When Ca2CuO3 (Immm) is measured, the volume is 12.56 Å³/atom (diffraction).
Task: estimate the DFT-PBEsol result for Ca2CuO3 (dicalcium cuprate) (Immm, no. 71).
Answer: cell volume per atom 12.3 Å³/atom